Crystal & Symmetry & System & Functional & Remark & Result & observed \\
\hline
LaMnNP & No. 129 & +1.5% biaxial strain in the (001) plane & PBEsol & - & volume 14.7 Å³ per atom & - \\
C12H4F4At2O2 & P-1 & - & rVV10 & - & formation energy -0.41 eV per atom & - \\
Co$_4$Ga & No. 87 & -2.4% biaxial strain in the (001) plane & PBEsol & - & volume 10.6 Å³ per atom & - \\
BaCo3Ni2 & P6/mmm & - & PBEsol & - & magnetic moment 0.91 μB per atom & - \\
CaMn$_2$NP & No. 63 & - & WC & doubtful: it includes the strain energy of another functional's geometry & formation energy -0.92 eV per atom & - \\
LaRu$_2$Zn$_2$C & No. 123 & - & HSE12 & - & volume 15.7 Å³ per atom & - \\
SrLi$_2$Pd & No. 63 & - & MACE-MPA-0 (machine-learned potential) & - & formation energy -0.34 eV per atom & - \\
Ir2CoAl2 & I4/mmm & - & r²SCAN & - & volume 13.7 Å³ per atom & - \\
Pd$_3$Hg$_4$ & No. 71 & - & MACE-MPA-0 (machine-learned potential) & without LO-TO splitting & highest zone-center phonon 139 cm⁻¹ & - \\
LuAsO3 & R3m & - & HSE06 & - & density 5.929 g/cm³; mean distance to the nearest neighbour 1.863 Å; lattice constant a 5.974 Å; lattice constant c 8.097 Å; mean distance from the As site to its 6 nearest neighbours 2.516 Å & - \\
Cs$_2$KHfOF$_5$ & No. 107 & - & HSE06 & - & formation energy -3.29 eV per atom & - \\
CrIrTe & No. 63 & at 4 GPa & r²SCAN+D3(BJ) & - & density of states within about 0.2 eV of the Fermi level 0.366 states/eV per atom; shear modulus (Hill average) 70.43 GPa; Young's modulus (Hill average) 168.9 GPa; Poisson's ratio (Hill average) 0.199 & - \\
Cs$_2$InCrCl$_6$ & No. 225 & on the lattice of Cs2InCrBr6 & HSE06 & - & magnetic moment 0.30 μB per atom & - \\
Mn3Sn & Pm-3n & - & HSE06 & not the ground state & magnetic moment 3.15 μB per atom & - \\
silicon(IV) chloride & No. 217 & at 2 GPa & HSE06+D3 & - & calculated band gap 7.19 eV & - \\
Co3SiGe2 & P-3m1 & - & r²SCAN & doubtful & volume 11.7 Å³ per atom & - \\
elemental antimony & No. 123 & - & r²SCAN & doubtful & refractive index at 589 nm 0.597 & Sb (R-3m): refractive index = 3.17 (at 630 nm) \\
CoPdSi$_4$ & No. 123 & - & PET-OMat-S (machine-learned potential) & - & lowest optical phonon at the zone centre (negative if imaginary) 128.1 cm⁻¹ & - \\
W$_2$TiMoSe$_8$ & No. 25 & - & LDA & doubtful: it includes the strain energy of another functional's geometry & formation energy -0.66 eV per atom & - \\
β-copper(I) gallium oxide & - & -2.4% uniaxial strain along [001] & mBEEF & - & onset of strong absorption (10 per μm) 2.409 eV; reflectance at 589 nm 15.64 %; refractive index at 589 nm 2.225; extinction coefficient at 589 nm 0.387; refractive index at 193 nm 1.901; extinction coefficient at 193 nm 0.690 & - \\
La$_2$FeCuGe$_2$ & No. 187 & - & PET-OMat-S (machine-learned potential) & - & formation energy -0.53 eV per atom & - \\
carbon dioxide & No. 205 & - & LDA & - & volume 12.2 Å³ per atom & volume = 14.82 Å³/atom (150 K, diffraction) \\
Co$_2$PdSe$_4$ & No. 1 & P1 order & SOGGA & doubtful: it includes the strain energy of another functional's geometry & energy relative to the C2/m order 23.16 meV/atom & - \\
CeNi$_2$P$_2$ & No. 139 & - & LDA & doubtful: the average over energy may be far from the value at the Fermi level itself, and can even change the other way & density of states within about 0.2 eV of the Fermi level 1.213 states/eV per atom & - \\